- CrInO4(001) surface (Cmcm), outermost layer half a plane of In, subsurface O, from the bulk band edges: HSE06 hybrid DFT electron affinity 4.76 eV
- SrV2P4O14 (P-1): r2SCAN+U P–O nearest-neighbor distance 1.50 Å, V–O nearest-neighbor distance 1.95 Å, Sr–O nearest-neighbor distance 2.50 Å
- Au2Ti (I4/mmm), Au–Ti exchange defect, charge: 0: r2SCAN meta-GGA site-exchange energy for two neighboring atoms 2.23 eV
- Nb3Cs2O5Cl7(100) surface (C2/c), outermost layer Cs, subsurface 3 Cl, from the bulk band edges: r2SCAN+rVV10 IP 6.77 eV
- Mg2SeS (R-3m), Se vacancy: r2SCAN with HSE06 band edges (remark: further charges may be stable) E(+2/+1) - E_VBM 2.05 eV, E_CBM - E(+2/+1) 0.85 eV, E(+1/0) - E_VBM 2.27 eV, donor ionization energy (+1/0) 0.62 eV
- Cr2Ta (P63/mmc), dilute solid solution of arsenic: r2SCAN meta-GGA (remark: it replaces Cr; with a chemical potential of 0.0 eV for the replaced atom) dissolution energy from the elemental solute -1.37 eV
- ε-InSe(0001) surface (P-6m2), outermost layer Se, subsurface In, from the bulk band edges: r2SCAN+rVV10 electron affinity 4.70 eV [observed: InSe (layered, R3m): electron affinity = 4.45 eV (few layers)]
- Mg2Ni3Si (R-3m), (0001) surface, ending in half a plane of Si over Mg: r2SCAN meta-GGA directionally averaged tensile surface stress 2.2 N/m